- LiBCl4 (space group I-4): r²SCAN+rVV10 ΔEf -1.46 eV atom⁻¹
- zirconium tetrabromide (ZrBr4) (space group I4/mmm): r²SCAN+rVV10 ΔEf -1.42 eV atom⁻¹ [observed: ZrBr4 (cubic, Pa-3): formation enthalpy = -760.7 kJ/mol (298 K)]
- Pt2CaB2 (space group C2/m): GGA-PBEsol ΔEf -0.50 eV atom⁻¹
- BeK4P2 (space group R-3m): r²SCAN+rVV10 ΔEf -0.51 eV atom⁻¹
- iodyl fluoride (IO2F) (space group Cc): r2SCAN meta-GGA ΔEf -0.65 eV atom⁻¹
- CdBa4Si6 (space group P-6m2): GGA-PBE ΔEf -0.37 eV atom⁻¹
- In2Ir (space group Fddd): r2SCAN meta-GGA ΔEf -0.25 eV atom⁻¹
- YSbBr6 (space group P-31m): HSE06+D3 ΔEf -1.29 eV atom⁻¹
- K30CdO16 (space group Fmmm): r2SCAN meta-GGA ΔEf -1.16 eV atom⁻¹
- CoNiO2 (space group R-3m): HSE06 hybrid DFT ΔEf -1.47 eV atom⁻¹
- dilead molybdate (Pb2MoO5) (space group Cc): r2SCAN meta-GGA ΔEf -1.75 eV atom⁻¹ [observed: Pb2MoO5 (C2/m): formation enthalpy = -1274 kJ/mol, or -1.651 eV/atom (298.15 K, solution calorimetry)]
- SnMo2Ti2C3 (space group P3m1): r2SCAN meta-GGA ΔEf -0.49 eV atom⁻¹
- PaBaP2 (space group R-3m): GGA-PBEsol ΔEf -1.18 eV atom⁻¹
- RuWP (space group Pnma): r2SCAN meta-GGA ΔEf -0.36 eV atom⁻¹
- yttrium dodecaboride (YB12) (space group Fm-3m): r2SCAN meta-GGA ΔEf -0.27 eV atom⁻¹
- Ga2HgPt3 (space group P6/mmm): r2SCAN meta-GGA ΔEf -0.50 eV atom⁻¹